Simulation summary

[r²SCAN] CrFe₅Al₂ (I4/mmm), +1.2% uniaxial strain along [001] (remark: doubtful: it relaxed to a cell whose proportions differ from the given one's by over 8%): volume = 12.4 Å³ per atom
[r²SCAN] MoZn₄Cd₂ (I4/mmm): volume = 17.7 Å³ per atom
[GGA-PBEsol] ordered Zr₀.₅Ti₀.₅SnSe (P4mm), at 1 GPa: volume = 20.4 Å³ per atom
[r²SCAN] Mn₅Au (P6̄2m) (remark: doubtful): volume = 15.6 Å³ per atom
[r²SCAN] chromium nitride (P6₃/mmc), -3% uniaxial strain along [1-100]: volume = 7.9 Å³ per atom [experimental value: unstrained CrN (Fm-3m): volume 8.92 Å³/atom (diffraction)]
[HISS] NbCrPt₆ (P6̄m2): volume = 15.2 Å³ per atom
[rev-vdW-DF2] Bi₂SbTe₃ (P3̄m1), -1.5% uniaxial strain along [0001]: volume = 33.8 Å³ per atom
[r²SCAN] Ta₂WN₃ (P3), -3% biaxial strain in the (0001) plane: volume = 10.8 Å³ per atom
[GGA-PBEsol] ordered In₀.₂₅Ga₀.₇₅P₀.₅Sb₀.₅ (Cmm2), +1.5% uniaxial strain along [100]: volume = 25.6 Å³ per atom
[r²SCAN+D4] Al6Se5S (P3m1), at 2 GPa: volume = 23.1 Å³ per atom
[BLYP] Sr₂InBi₅ (I4/mmm), started as I4/mmm: volume = 35.7 Å³ per atom
[Hartree-Fock] K₄WO₅ (I4): volume = 19.0 Å³ per atom
[PET-OMat-S (machine-learned potential)] MoMnAs (F4̄3m): volume = 15.0 Å³ per atom
[PET-OMat-S (machine-learned potential)] Zr₂Nb₃Cr (R3̄m): volume = 19.1 Å³ per atom
[rev-vdW-DF2] oxygen (Cmcm): volume = 11.7 Å³ per atom
[GGA-PBEsol] Fe₅Co₃PtNi (P4mm), -1.5% uniaxial strain along [110]: volume = 11.4 Å³ per atom
[GGA-PBEsol] Ti₅In (Cmmm), -0.75% uniaxial strain along [010]: volume = 17.2 Å³ per atom
[MACE-MPA-0 (machine-learned potential)] Ni4Au2CuAgPb8 (C2/m): volume = 22.2 Å³ per atom
[r²SCAN+rVV10] AuCoO₂ (P6₃/mmc), -1.5% uniaxial strain along [0001]: volume = 10.8 Å³ per atom
[r²SCAN] Bi₃SbS₃ (P2₁/m), +2% biaxial strain in the (100) plane: volume = 32.3 Å³ per atom
[rVV10] C4H9PO4S (Pc), +2% uniaxial strain along [001]: volume = 10.9 Å³ per atom
[PET-OMat-S (machine-learned potential)] InNi4Ga3 (R-3m), +3% uniaxial strain along [11-20]: volume = 13.4 Å³ per atom
[HSE06] Sc2SnSb (Cmcm): volume = 24.5 Å³ per atom
[GGA-PBEsol] ZrRuCoAl (F4̄3m): volume = 14.3 Å³ per atom